TaWSe4 (No. 187), As dopant on a Se site (next to 3 W), 2.78% As doping, +0.5% biaxial strain in the (0001) plane; DFT-LDA (remark: doubtful: the cells may differ in a second way, such as a distortion that only some of them made, so their differences needn't come from the stated change); N(E) within ~0.4 eV of EF: 0.400 states/eV per atom
CrAsBr (R3m), neutral C interstitial, 24-atom cell; WC; total magnetization of the cell: 17.99 μB; maximum site-projected spin moment: 2.196 μB
Sb2Se3 (Pnma), sheet, 2 layers; PBE+D3(BJ); cleaving energy: 0.56 J m⁻²
NbW2Mo3 (No. 12); r2SCAN meta-GGA; calculated band gap: 0.00 eV
SrCu4As2 (No. 166), (10-10) surface plane, 6.1 Å thick; DFT-LDA; N(E) within ~0.2 eV of EF: 0.377 states/eV per atom
HfTaSe3Te (No. 6); PBE+D3(BJ); N(E) within ~0.4 eV of EF: 0.412 states/eV per atom
Sr4Sc2TaNbO12 (No. 139); DFT (PBEsol) (remark: doubtful: the cell and its end members may not have kept one structure); mixing energy relative to Sr2ScTaO6 and Sr2ScNbO6 in the P4/mmm structure: 0.101 meV/atom
Na4SiGeS6 (No. 8); PBEsol+D3(BJ) (remark: doubtful: it includes the strain energy of another functional's geometry); ΔEf: -1.04 eV/atom
TaWS3Se (P3m1), neutral S-on-Se antisite, 24-atom cell; DFT (PBE); N(E) within ~0.4 eV of EF: 0.348 states/eV per atom
SnSSe (No. 11), 2D slab, N = 3 layers; PBEsol+D3(BJ); EA: 5.18 eV
Ga6AlAs6Sb (No. 1), neutral missing Ga atom (site 2 of 6), 28-site supercell; RPBE; calculated largest eigenvalue gap in the neighborhood of the Fermi level: 0.599 eV; calculated gap between the highest occupied and lowest unoccupied levels: 0.000 eV
CuPt-ordered GaAs0.5Sb0.5 (No. 160); DFT (PBE); ΔEf: -0.23 eV/atom
ordered Cd0.25Hg0.75S (No. 215); PET-OMAD-S (machine-learned potential); volume per atom: 25.2 A^3/atom
IrCo3Si4 (R3), neutral Ir vacancy, 32-atom cell, from the pure elements; AM05 (remark: doubtful: it includes the strain energy of another functional's geometry); energy of formation: 1.84 eV
AuIn4 (No. 68), (110) surface plane, 8.6 Å thick; DFT (PBE); N(E) within ~0.2 eV of EF: 0.422 states/eV per atom
YCl (No. 166), 2D slab, N = 3 layers; DFT (PBEsol); WF: 4.82 eV
ZnSnO3 (No. 12); DFT (PBEsol) (remark: doubtful); directionally averaged hole effective mass (harmonic mean): 2.774 m_e
Fe4MnCo2Pt (No. 123); r2SCAN meta-GGA; magnetization M: 2.39 μB/atom
Mg2SnSiN4 (No. 82), (100) surface plane, 11.8 Å thick; DFT (PBEsol); E_surf: 2.91 J m⁻²
Y2ScInN4 (No. 166), (11-20) surface plane, 5.0 Å thick; DFT (PBEsol); ionization potential: 3.01 eV
LaYO3 (No. 156), (11-20) surface plane, 7.6 Å thick; DFT (PBEsol); ionization potential: 4.23 eV
fluorite-type CoSi2 (Fm-3m); DFT-LDA; N(E) within ~0.2 eV of EF: 0.343 states/eV per atom; average band velocity magnitude at EF: 7.531 10⁵ m/s
Mn2NiAuSb2 (No. 160); DFT (PBEsol); calculated band gap: 0.00 eV
α-PtO2 (P-3m1), sheet, 5 layers; HSE06@PBE; ionization potential: 8.08 eV
MoVS4 (No. 187), Cl dopant on a S site (next to 3 Mo), sublattice concentration 1/16; DFT-LDA; N(E) within ~0.4 eV of EF: 0.430 states/eV per atom; total magnetization of the cell: 0.001 μB; maximum site-projected spin moment: 0.000 μB
Ge2Sb2Te5 (No. 2), (110) surface plane, 10.1 Å thick; LAK (remark: doubtful: the gap is so narrow that the bands may be crossed or inverted); calculated band gap: 0.14 eV; vs expt.: bulk Ge2Sb2Te5 (amorphous): optical gap = 0.7 eV (optical absorption)
Li3Sb (Fm-3m); DFT (PBEsol); calculated direct band gap: 2.269 eV; vs expt.: Li3Sb (Fm-3m): smallest direct gap = 3.1 eV (film, optical)
In5GaP3As3 (No. 157); DFT (PBE); bulk modulus K: 55 GPa
InCu2Sb (No. 187), (11-20) surface plane, 10.5 Å thick; DFT (PBE); E_surf: 0.74 J m⁻²
CdSnSbBi (No. 160); DFT (PBEsol); a: 4.692 Å; c: 22.43 Å; crystal density: 6.545 g/cc; ⟨dNN⟩: 2.817 Å; shortest interatomic distance: 2.741 Å
CdCrSe2 (R3m); DFT (PBEsol); ΔEf: -0.25 eV/atom
zinc-blende SiGe (F-43m), (110) surface, 9.8 Å film, hydrogen-capped; HSE06@PBE; calculated band gap: 1.75 eV; vs expt.: Si0.5Ge0.5 (alloy, amorphous): optical gap = 1.43 eV (film, hydrogenated a-Si,Ge:H, about 50 at.% Ge, magnetron sputtered, Tauc plot)